Task: estimate the TASK result for monoclinic LaSc₃As₄S₄ (Pm).
Answer: calculated minimum direct band gap 0.818 eV

Q: What does DFT-PBEsol give for CaTiN2O8 (P-3)?
A: The m_h* (harmonic average over directions) is 1.532 m₀, the G_VRH is 44.69 GPa, the polycrystalline Young's modulus (Hill) is 111.6 GPa, the elastic stiffness constant C11 is 157.8 GPa and the elastic stiffness constant C12 is 25.03 GPa.

Q: What does DFT-PBEsol give for Mo2Si3 (P-4c2)?
A: The E_f is -0.18 eV/atom.

Task: estimate the DFT-HSE06 result for tetragonal AgPbOBr (P4/nmm) (at a pressure of 4 GPa).
Answer: calculated minimum direct band gap 1.557 eV

Q: What does DFT-r2SCAN give for A15 Ta₃Sb?
A: The cell volume per atom is 18.3 Å³/atom.
As measured, Ta3Sb (Pm-3n) has a volume of 18.24 Å³/atom (diffraction).

Q: What does r2SCANh give for hexagonal MgTiTe₂ (P6₃/mmc)?
A: The cell volume per atom is 23.7 Å³/atom.

Q: What does SCAN0 give for rhombohedral NiAg₂Mn₂O₆ (R3)?
A: The calculated bandgap is 4.11 eV.

Task: estimate the DFT-r2SCAN result for γ-TiAl.
Answer: Debye temperature from elastic wave velocities 582.6 K

Q: What does DFT-HSE06 give for hexagonal PbHSeBr (P6₃mc)?
A: The cell volume per atom is 29.4 Å³/atom.

Q: What does DFT-PBEsol give for orthorhombic BaAg₂MnO₄ (I222)?
A: The cell volume per atom is 14.6 Å³/atom.

Q: What does DFT-r2SCAN give for tetragonal Mg₅Pd₄Co (P4/mmm)?
A: The theoretical density is 6.637 g/cm3, the mean distance to the closest neighbouring atom is 2.689 Å, the lattice constant a is 3.143 Å, the unit-cell parameter c is 15.36 Å and the ⟨d⟩ from the Co site to its 8 NNs is 2.630 Å.

Q: What does r2SCAN+rVV10 give for orthorhombic SnGeSe₂ (Pmn2₁) (under uniaxial strain of +1% in the [100] direction, other dimensions fixed)?
A: The calculated bandgap is 0.85 eV.

Q: What does DFT-r2SCAN give for cubic MoMn₃Te₄ (P-43m) (remark: doubtful)?
A: The cell volume per atom is 29.5 Å³/atom.

Q: What does DFT-r2SCAN give for monoclinic SiGeO₄ (P2₁)?
A: The E_f is -2.41 eV/atom.

Q: What does PBEsol+SOC give for alpha-O (C2/m) (+2% uniaxial deformation along [010]) (remark: doubtful: a reported test of magnetic order or of stability may not show what is said of it)?
A: The net magnetization is 1.00 Bohr magnetons per atom.

Q: What does DFT (LDA) give for orthorhombic PdTeSe (Pmn2₁)?
A: The cell volume per atom is 22.1 Å³/atom.